Computed values

With DFT-HSE06, we obtain for a (100) slab of tetragonal ordered Mg0.4Cd0.6Te (I-4m2) (t_film = 6.9 Å) a conduction band minimum below the vacuum level of 3.35 eV.

With DFT (LDA), we obtain for a neutral W vacancy (site 2 of 2) in NbW2S3Se3 (P3m1) (36-atom cell, from the pure elements) (remark: doubtful: it includes the strain energy of another functional's geometry) a ΔEf of 5.16 eV.

With DFT-HSE06, we obtain for tetragonal Ni5ZnP (P4/mmm) an average DOS within approximately ±0.4 eV of the Fermi level of 0.534 states/eV per atom.

Calculations on a (11-20) slab of rhombohedral RhNiCu2 (R-3m) (t_film = 7.7 Å) with DFT-PBEsol yield an electron work function of 4.56 eV.

Calculations on a (11-20) slab of hexagonal AgAuAl2O4 (P-6m2) (t_film = 5.8 Å) with HSE12s yield a theoretical smallest valence-to-conduction band gap at the same k-point of 1.825 eV.

Calculations on a sheet of WMo2S5Te (Cm) (1 layer) with HSE12s (remark: doubtful) yield an E_vac − E_VBM of 5.58 eV.

Calculations on orthorhombic Ta3MoSi2 (Fmm2) with DFT-PBEsol (remark: without LO-TO splitting) yield an ω_max(Γ) of 444 1/cm.

Calculations on a cadmium-on-indium substitution in rhombohedral Au3In3Sb (R-3) (site fraction 1/12) with DFT-PBEsol yield a cell parameter a of 8.303 Å, a c-axis length of 16.73 Å, a ⟨d⟩ from the doped site to its 5 NNs of 2.879 Å and a volume change per atom of -0.591 %.

With DFT-r2SCAN, we obtain for Mo substituting for Al (13-fold site) in Fe3Al2Si3 (P-1) (1 in 8) (remark: doubtful) a theoretical energy of the lowest unoccupied state relative to the highest occupied state of 0.115 eV.

With DFT-HSE06, we obtain for cubic Co2FeSi (Fm-3m) an average DOS within approximately ±0.4 eV of the Fermi level of 0.113 states/eV per atom, a spin polarization near EF of 99.92 % and a largest on-site spin moment of 3.310 μ_B. Experiment gives Co2FeSi (Fm-3m) an ordered moment of 2.6 μB (L2_1 full Heusler, for Fe, 300 K, XMCD at L2).

With HISS, we obtain for a nanosheet of monoclinic SrPb2O2Cl2 (C2/m) (layer count 1) a theoretical smallest valence-to-conduction band gap at the same k-point of 4.529 eV.

With DFT-r2SCAN, we obtain for a neutral vanadium vacancy (site 2 of 3) in trigonal TiV3C2P2 (P3m1) (supercell of 32 atoms) an average DOS within approximately ±0.4 eV of the Fermi level of 0.398 states/eV per atom.

With PBEsol+DMFT, we obtain for a (110) slab of cubic TiFeCoGa (F-43m) (t_film = 8.1 Å) a max. long-lived d moment (PM state) of 1.180 μ_B, a largest instantaneous d-shell magnetic moment of 2.066 μ_B and a mass enhancement m*/m of 1.802.

With DFT-PBEsol, we obtain for monoclinic ZnPb2SnSe2S2 (P21/m) a crystal density of 6.616 g/cm3, a mean NN distance of 2.583 Å, a cell parameter a of 6.685 Å, a length of lattice vector b of 4.103 Å, a c-axis length of 15.37 Å and a β angle of the conventional unit cell of 102.3 deg.

Calculations on a neutral potassium vacancy in monoclinic K2Li2HfSe4 (C2/m) (27-atom cell, chemical potentials of the pure elements) with DFT-r2SCAN yield a ΔEf of 3.31 eV.

Calculations on a neutral Zn vacancy (next to 2 Hf and 10 Zn) in HfZn8 (I4/mmm) (27-atom cell) with DFT-PBEsol yield an average DOS within approximately ±0.4 eV of the Fermi level of 0.347 states/eV per atom.

Calculations on Ge substituting for Ga in Sr3TaGa2O9 (P-3m1) (1 in 4) with DFT-PBEsol yield an average DOS within approximately ±0.4 eV of the Fermi level of 0.331 states/eV per atom.

Calculations on tetragonal ordered Hf0.75Zr0.25InN2 (I4mm) with vdW-DF2 yield a theoretical band-gap energy of 0.00 eV.

Calculations on a neutral selenium vacancy (site 2 of 3) in triclinic TiSn3S5Se3 (P1) (supercell of 24 atoms) with rVV10 yield an average DOS within approximately ±0.4 eV of the Fermi level of 0.265 states/eV per atom.

Calculations on a vanadium-on-indium substitution in Cu3Au-type Pt3In (site fraction 1/8) with SOGGA11 yield an average DOS within approximately ±0.4 eV of the Fermi level of 0.642 states/eV per atom.

With DFT-PBEsol, we obtain for Cd6S5Se (C222) a polycrystalline shear wave velocity of 1.853 km/s and an elastic-constant Debye temperature TD of 212.0 K.

With DFT-r2SCAN, we obtain for a (110) slab of tetragonal MoNi2Cu (P4/mmm) (t_film = 7.3 Å) a surface energy per unit area of 2.51 J m-2.

With DFT-PBEsol, we obtain for the (001) surface of CaFeGe2O6 (C2/c) (10.4 Å film) a largest on-site spin moment of 3.433 μ_B.

With DFT (LDA), we obtain for a (010) slab of monoclinic strontium tungstate (SrWO4) (P2/c) (t_film = 17.3 Å) an E_vac − E_VBM of 7.23 eV.

Calculations on a neutral zinc-on-vanadium antisite defect in tetragonal VCuZn6 (P4/mmm) (supercell of 32 atoms) with BEEF-vdW yield an average DOS within approximately ±0.4 eV of the Fermi level of 0.391 states/eV per atom, a spin polarization near EF of 9.11 %, a net spin magnetic moment per cell of 2.655 μ_B and a largest on-site spin moment of 1.169 μ_B.

Calculations on Hf6ZrNbN8 (P3m1) with r²SCAN+rVV10 (remark: doubtful: it includes the strain energy of another functional's geometry) yield a ΔHf of -1.94 eV/atom.

With DFT-r2SCAN, we obtain for a mercury-on-gallium substitution in tetragonal CuGaSnSe4 (I-4) (site fraction 1/5) a theoretical maximum bandgap in the neighbourhood of the Fermi energy of 0.769 eV and a theoretical energy of the lowest unoccupied state relative to the highest occupied state of 0.000 eV. When undoped CuGaSnSe4 (tetragonal) is measured, the band gap is 1.42 eV.

With DFT-HSE06, we obtain for a (110) slab of tetragonal Sc3HfCu2 (P4mm) (t_film = 4.5 Å) a magnetic moment of 0.17 μ_B/atom.

Calculations on a (010) slab of monoclinic SrAuSbSe3 (P21/m) (t_film = 6.0 Å) with DFT-r2SCAN (remark: doubtful: it includes the strain energy of another functional's geometry) yield a surface energy per unit area of 0.48 J m-2.

With DFT-r2SCAN, we obtain for a bismuth-on-selenium substitution in a sheet of ordered GaSe0.5S0.5 (site fraction 1/8) a substitution energy E_sub of 2.64 eV.

Calculations on a (110) film of Ba3Ca (about 14 Å thick, with Sr for the outermost Ba) with DFT-HSE06 (remark: doubtful: this k-mesh is coarse for a metal) yield an electron work function of 2.41 eV.

With DFT-HSE06, we obtain for orthorhombic LaRuIn4 (Pmma) (remark: doubtful: it includes the strain energy of another functional's geometry) a ΔHf of -0.48 eV/atom.